CoO2H in Pnnm; r2SCAN meta-GGA; shear modulus 158 GPa; Young's modulus 395 GPa
SrZnBr4 in P-421c; r²SCAN+rVV10; net magnetic moment 0.00 μB/atom
FePtGe in F-43m; r2SCAN meta-GGA; largest atomic moment 3.45 μB; magnetisation 0.88 T; size of the spin polarisation at Fermi level 46 %; lead of parallel spins over the best other order 145.9 meV per magnetic atom
Cu3EuO4 in #223; r2SCAN meta-GGA; density 7.50 g/cm³; energy above competing phases 13 meV/atom; cohesive energy 4.61 eV/atom; states at Fermi level 0.66 per eV per atom
Cl6CoCrRb in #8; r²SCAN+U; formation energy -1.37 eV/atom
B2EuF4O2 in #1; r2SCAN meta-GGA; formation energy -3.23 eV/atom
SiF3 in C2/m; rev-vdW-DF2; density 2.12 g/cm³; energy above competing phases 66 meV/atom
Cr8Li5Mo3O19 in #1; r²SCAN+U; volume 9.9 Å³/atom
LiO2Tb in #12; HSE06 hybrid DFT (remark: 4f levels left out); calculated least direct gap 5.89 eV
H6O12ScU3 in #148; r²SCAN+U; bulk modulus 58 GPa
Ga2Ni5Zn in #25; r2SCAN meta-GGA; shear modulus 55.2 GPa; Young's modulus 151 GPa
F5HgNi in #15; r²SCAN+U; calculated least direct gap 1.39 eV
Ag2CaO4Ti in #58; DFT (PBE); formation energy -1.94 eV/atom
potassium trifluoroargentate(II) (KAgF3) in #227; r2SCAN meta-GGA (remark: the magnetic order is undecided); largest atomic moment 0.57 μB; magnetisation 0.13 T; size of the spin polarisation at Fermi level 100 %; lead of parallel spins over the best other order 2.9 meV per magnetic atom; vs measured: KAgF3 (orthorhombic distorted perovskite, Pnma): ordered moment 0.47 μB (for Ag, 2 K, powder neutron diffraction)
ordered TlBr0.5Cl0.5 in #225; r²SCAN+rVV10; net magnetic moment 0.00 μB/atom
FNaRaSe in #129; HSE06 hybrid DFT; formation energy -2.44 eV/atom
WC-type molybdenum phosphide; DFT (PBE); shear modulus 136 GPa; Young's modulus 338 GPa
CrCuF5 in #2; r²SCAN+U; largest atomic moment 2.37 μB; magnetisation 0.00 T; lead of parallel spins over the best other order -28 meV per magnetic atom
KBe2(BO3)F2 in R32, gap: HSE06; the Bethe-Salpeter equation (on r²SCAN's bands); binding energy of the lowest singlet exciton by the Bethe-Salpeter equation 1.423 eV; height of the lowest singlet exciton above the lowest triplet 753.4 meV
ScSbO4 in I-4m2; HSE06 hybrid DFT; calculated least direct gap 4.95 eV
Al3La2Th in #63; r2SCAN meta-GGA (remark: the magnetic order is undecided); net magnetic moment 0.24 μB/atom
B2CoNi in #109; DFT (PBE); net magnetic moment 0.00 μB/atom
AsOsTe in #4; r2SCAN meta-GGA; net magnetic moment 0.00 μB/atom
HMn4Ti4 in #123, spin polarization neglected; r2SCAN meta-GGA; formation energy -0.09 eV/atom